Simulation summary

CdZn5S3Te3 (P3m1); Stillinger-Weber (force field); elastic constant C44: 25.51 GPa; Poisson's ratio (Hill average): 0.338; longitudinal speed of sound in a polycrystal: 5.055 km/s; transverse speed of sound in a polycrystal: 2.500 km/s; elastic Debye temperature: 286.7 K
IGZO (R3m), +1% (0001) biaxial strain; PBE; mean electron effective mass: 0.19 m_e; vs experiment: unstrained InGaZnO4 (amorphous): electron mass 0.34 m_e
TiTaAlC (P6_3mc); PBE; density of states within about 0.4 eV of the Fermi level: 0.346 states/eV per atom
TiV2NbO8 (C2/m); PBE; formation energy: -2.60 eV/atom
PdPtCo2O4 (P2/m), +2.25% (010) biaxial strain; PBE; lattice constant a: 5.069 Å; lattice constant b: 2.804 Å; lattice constant c: 6.324 Å; density: 9.268 g/cm³; mean distance to the nearest neighbour: 1.954 Å; shortest distance from Pd to its first shell of neighbours: 2.066 Å
Pb2HfTiO6 (P4mm), +3% equibiaxial strain in (001), other strain components zero; MACE-MPA-0 (machine-learned potential); energy relative to the unstrained cell: 22.87 meV/atom; mean in-plane stress, positive in tension: 8.180 GPa
Mn2NiGaN (P4/mmm); PBE; density of states within about 0.2 eV of the Fermi level: 0.557 states/eV per atom; spin polarisation near the Fermi level: 1.22 %; largest spin moment on one atom: 1.561 μB
WMo2N3 (C2/m); MACE-MPA-0 (machine-learned potential); lowest optical phonon at the zone centre (negative if imaginary): 112.2 cm⁻¹
SnSiO4 (Cmmm), -1% (001) biaxial strain; GW (G0W0@PBE); theoretical smallest direct gap: 4.388 eV
SrMgCuP2 (P3m1); MACE-MPA-0 (machine-learned potential) (remark: without LO-TO splitting); highest zone-center phonon frequency: 330 cm-1
lithium antimonide (Fm-3m), lattice fixed to that of Li3Bi; vdW-DF-C09; theoretical smallest direct gap: 1.872 eV; vs experiment: Li3Sb (Fm-3m): smallest direct gap 3.1 eV (film, optical)
Tl4AsF (R-3m), uniaxial strain ∥ [11-20]: +1%; PBEsol; volume: 25.5 Å³/atom
PbSrTi2O6 (Fm-3m); LDA; Poisson's ratio (Hill average): 0.264; longitudinal speed of sound in a polycrystal: 7.162 km/s; transverse speed of sound in a polycrystal: 4.059 km/s; elastic Debye temperature: 592.8 K
Y2MnCoO6 (P-6m2), -1% biaxial strain in the (11-20) plane; SevenNet-l3i5 (machine-learned potential) (remark: not the ground state); volume: 12.7 Å³/atom
Fe7Co (P2/m), uniaxial strain ∥ [010]: -3%; MACE-MPA-0 (machine-learned potential); energy relative to the unstrained cell: 8.813 meV/atom; uniaxial stress, positive in tension: -7.689 GPa
germanium telluride, ultrathin sheet; LDA (remark: without LO-TO splitting); highest zone-center phonon frequency: 194 cm-1